DFT-PBEsol gives LiAg2NbS4 [No. 111] a cell volume per atom of 26.3 Å^3/atom. PET-OMat-S (machine-learned potential) gives V7W [No. 139] a cell volume per atom of 13.8 Å^3/atom. DFT (LDA) gives Ta7Mo [No. 65] a cell volume per atom of 17.0 Å^3/atom. WC predicts that Hf4GaAlN2 [No. 187] has a cell volume per atom of 15.4 Å^3/atom. DFT-r2SCAN gives ScHfPtZn [No. 99] a cell volume per atom of 18.0 Å^3/atom. DFT-HSE06 predicts that H4NF [P63mc] (at 6 GPa) has a cell volume per atom of 8.2 Å^3/atom. Experimentally, H4NF (P63mc) at ambient pressure has a volume of 10.17 Å³/atom (diffraction). DFT-r2SCAN predicts that InGa2N2As [No. 156] (pressure: 5 GPa) has a cell volume per atom of 15.6 Å^3/atom. DFT-HSE06 gives Y3Sc2AlN6 [No. 65] a cell volume per atom of 12.7 Å^3/atom. DFT-HSE06 predicts that HfScAu8Zn2 [No. 2] has a cell volume per atom of 17.6 Å^3/atom. optPBE-vdW gives Ca2CdAsSb [No. 36] a cell volume per atom of 28.4 Å^3/atom. PET-MAD-S 1.6 (machine-learned potential) gives copper germanium sulphide [No. 44] a cell volume per atom of 18.3 Å^3/atom. DFT-r2SCAN predicts that CdZn3TeSe3 [No. 6] has a cell volume per atom of 25.6 Å^3/atom. rVV10 gives GaSeCl [No. 11] a cell volume per atom of 26.2 Å^3/atom. DFT-PBEsol predicts that TmBi2O4I [No. 123] has a cell volume per atom of 17.8 Å^3/atom. Measurements on it find a volume of 18.01 Å³/atom (diffraction). PET-OMat-S (machine-learned potential) gives GaB3As3Sb [No. 8] a cell volume per atom of 17.3 Å^3/atom. TM predicts that Ta3Rh5 [No. 65] has a cell volume per atom of 15.1 Å^3/atom. DFT-r2SCAN gives KLiCu2Br4 [No. 23] a cell volume per atom of 27.8 Å^3/atom. MACE-MPA-0 (machine-learned potential) predicts that LaPd2Sn2 [C2/m] has a cell volume per atom of 23.7 Å^3/atom. SevenNet-l3i5 (machine-learned potential) predicts that Ti4C2GeCd [P-6m2] has a cell volume per atom of 14.3 Å^3/atom. DFT-PBEsol gives HfNbMo2 [No. 225] a cell volume per atom of 16.9 Å^3/atom. PET-OMat-S (machine-learned potential) gives ordered Mg0.6Zn0.4O [No. 139] (pressure: 12 GPa) a cell volume per atom of 9.2 Å^3/atom. rev-vdW-DF2 gives Co2Al2SiGe [Imma] a cell volume per atom of 13.8 Å^3/atom. DFT-PBEsol predicts that caesium sulphide [No. 225] has a cell volume per atom of 43.0 Å^3/atom. Experiment gives Cs2S (Pnma) a volume of 39.93 Å³/atom (diffraction). PET-MAD-S 1.6 (machine-learned potential) predicts that Mg2Hg2Te3Se [No. 42] has a cell volume per atom of 32.9 Å^3/atom. HSE06+D3 predicts that PdSe2Br6 [No. 2] (pressure: 3 GPa) (remark: doubtful: it relaxed to a cell whose proportions differ from the given one's by over 8%) has a cell volume per atom of 27.0 Å^3/atom. DFT-r2SCAN gives AlBP2 [No. 156] (pressure: 3 GPa) a cell volume per atom of 15.5 Å^3/atom. GFN1-xTB (tight binding) gives ordered Ga0.5Al0.5P [No. 12] (pressure: 0.5 GPa) a cell volume per atom of 22.9 Å^3/atom. DFT-PBEsol gives Cs2NaInI4 [No. 10] a cell volume per atom of 45.3 Å^3/atom. PET-MAD-S 1.6 (machine-learned potential) predicts that InAl3SbAs3 [No. 6] has a cell volume per atom of 25.8 Å^3/atom. vdW-DF3-opt1 gives CaScAu2Ga2 [No. 164] (pressure: 4 GPa) a cell volume per atom of 18.7 Å^3/atom. PET-OMat-S (machine-learned potential) predicts that Ti2MoRu [Fm-3m] has a cell volume per atom of 15.2 Å^3/atom. PBEsol+D3(BJ) predicts that Si2Se3S [C2] has a cell volume per atom of 22.8 Å^3/atom.